crystal & symmetry & system & functional & calculated E$_g$ [eV] & lab value \\
\hline
TaWSi$_4$ & Cmmm, No. 65 & (010) face, 12.0 Å slab & DFT (PBEsol) & 0.00 & - \\
CaF2 & Pnma & (010) surface, 7.1 Å film & HSE06@PBE & 8.66 & bulk CaF2 (Fm-3m): band gap = 12.0 eV \\
α-gallia & - & (0001) face, 9.1 Å slab & GLLB-SC & 4.99 & bulk Ga2O3 (α, corundum, R-3c): band gap = 5.1 eV \\
ordered Ga$_{0.5}$Al$_{0.5}$N & Pmn2$_1$, No. 31 & (100) face, 7.9 Å slab & DFT-LDA & 2.23 & - \\
TaCo2Ni & R-3m & - & WC & 0.00 & - \\
Si$_2$GeO$_6$ & C222, No. 21 & - & r2SCAN meta-GGA & 5.33 & - \\
Sn3SeTe2 & P-3m1 & (11-20) surface, 6.7 Å film & DFT (PBEsol) & 0.00 & - \\
Al$_3$AsP$_2$O$_{12}$ & C2, No. 5 & - & HSE06@PBE & 6.41 & - \\
B19 MoIr & Pmma & - & vdW-DF-cx & 0.00 & band gap = 0 eV (a metal, no gap) \\
CuPt-ordered Ga$_{0.5}$Al$_{0.5}$As & R3m, No. 160 & (11$\bar{2}$0) face, 8.0 Å slab & DFT (PBEsol) & 0.99 & - \\
hafnium germanate & I4$_1$/a, No. 88 & (001) face, 7.8 Å slab & HSE06@PBE & 5.55 & - \\
thortveitite-type magnesium pyroarsenate & - & (110) face, 5.2 Å slab & DFT (PBE) & 3.11 & - \\
NaCl-type sodium bromide & - & - & HSE06@PBE & 5.34 & band gap = 7.5 eV (NaCl structure, approximate value) \\
Ge3C & R3m & (11-20) surface, 3.6 Å film & DFT (PBE) & 0.52 & - \\
ordered InTe$_{0.25}$Se$_{0.25}$S$_{0.5}$ & Cm, No. 8 & - & rev-vdW-DF2 & 0.36 & - \\
WMoSi4 & P21/m & (010) surface, 9.1 Å film & DFT (PBE) & 0.00 & - \\
tetragonal zircon BiVO4 & I41/amd & (110) surface, 7.7 Å film & HSE06 hybrid DFT & 3.43 & - \\
Hf8Al3Ga & P422 & - & DFT (PBE) & 0.00 & - \\
C54 titanium disilicide & Fddd, No. 70 & (010) face, 6.2 Å slab & revPBE & 0.00 & bulk TiSi2 (Fddd): band gap = 0 eV (a metal, no gap) \\
Ag2Cd & Immm & - & vdW-DF-cx & 0.00 & - \\
ordered Si$_{0.5}$Ge$_{0.25}$Sn$_{0.25}$ & R3m, No. 160 & (11$\bar{2}$0) face, 8.3-Å-thick slab passivated with hydrogen & HSE06 hybrid DFT & 1.81 & - \\
low quartz (silicon dioxide) & - & (10$\bar{1}$0) face, 5.7 Å slab & r2SCAN meta-GGA & 4.15 & bulk SiO2 (quartz, P3121): band gap = 9.0 eV (approximate) \\
Hf3O8 & Cmmm & (010) surface, 11.2 Å film & DFT (PBEsol) & 0.00 & - \\
Co$_2$Pd & - & (001) surface slab, approx. thickness: 12 Å, orientation: {110} (parent cubic basis) & DFT (PBEsol) & 0.00 & - \\